{"formula": "α-zirconium", "sg": "P63/mmc, hexagonal", "case": "+1.5% (10-10) biaxial strain", "xc": "PET-OMat-S (machine-learned potential)", "strain energy [meV per atom]": 4.034, "direction-averaged in-plane stress σip (positive for tension) [GPa]": 1.896}
{"formula": "CaF2-type PtGa2", "case": "ε_biax = +1.6% in the (001) plane, all other strains zero", "xc": "DFT-PBE", "lowest Γ-point phonon frequency excluding acoustic modes (imaginary reported as negative) [cm⁻¹]": 140.8}
{"formula": "2H-SiC", "sg": "P63mc", "case": "-0.5% uniaxial strain along [0001]", "measured": "unstrained SiC (P63mc): volume 10.34 Å³/atom (diffraction)", "xc": "WC", "volume [Å^3/atom]": 10.4}
{"formula": "antifluorite Rb2Se", "sg": "Fm-3m", "case": "+1.6% biaxial strain in the (110) plane", "measured": "unstrained Rb2Se (Fm-3m): volume 42.97 Å³/atom (diffraction)", "xc": "DFT-PBE", "volume [Å^3/atom]": 45.5}
{"formula": "Hf2Si3C3Sn2", "sg": "R3m", "xc": "rev-vdW-DF2", "volume [Å^3/atom]": 16.5}
{"formula": "trigonal InGaAlN3", "sg": "P3m1, trigonal", "xc": "DFT-PBEsol", "remark": "without LO-TO splitting", "highest phonon wavenumber at q = 0 (without LO–TO splitting) [cm⁻¹]": 741}
{"formula": "orthorhombic Cr2O3S3", "sg": "Cmm2, orthorhombic", "xc": "DFT (LDA)", "magnetization M [μ_B/atom]": 0.46}
{"formula": "trigonal SnSi3Ge4", "sg": "P3m1, trigonal", "case": "-0.5% (11-20) biaxial strain", "xc": "PET-OMat-S (machine-learned potential)", "volume [Å^3/atom]": 23.7}
{"formula": "rhombohedral SnGe", "sg": "R3m, rhombohedral", "case": "-1.6% (0001) biaxial strain", "xc": "GFN1-xTB (tight binding)", "strain energy [meV per atom]": 4.125, "direction-averaged in-plane stress σip (positive for tension) [GPa]": -1.483}
{"formula": "cubic caesium lead fluoride", "sg": "Pm-3m, cubic", "measured": "volume 22.12 Å³/atom (diffraction)", "xc": "DFT (LDA)", "volume [Å^3/atom]": 20.8}
{"formula": "trigonal HfSnSSe3", "sg": "P3m1, trigonal", "xc": "GW (G0W0@LDA)", "calculated energy gap [eV]": 0.71}
{"formula": "tetragonal InAlO3", "sg": "I4/mcm, tetragonal", "xc": "SevenNet-0+D3(BJ) (machine-learned potential)", "heat of formation [eV atom⁻¹]": -2.22}
{"formula": "MnP-type FeP", "sg": "Pnma", "measured": "volume 11.80 Å³/atom (diffraction)", "xc": "DFT-PBEsol", "volume [Å^3/atom]": 11.0}
{"formula": "orthorhombic Cu2InAl3", "sg": "Fmm2, orthorhombic", "case": "+2.25% shear deformation between [001] and [010]", "xc": "DFT-r2SCAN", "electronic DOS in a window of about ±0.2 eV centered on the Fermi energy [states/eV per atom]": 0.324}
{"formula": "zinc-blende copper monobromide", "case": "-1% (111) biaxial strain", "xc": "DFT-r2SCAN", "lowest Γ-point phonon frequency excluding acoustic modes (imaginary reported as negative) [cm⁻¹]": 133.3}
{"formula": "rhombohedral ScIn2GaO6", "sg": "R3, rhombohedral", "case": "-0.75% (0001) biaxial strain", "xc": "DFT-PBEsol", "strain perpendicular to the (0001) plane [%]": 0.755}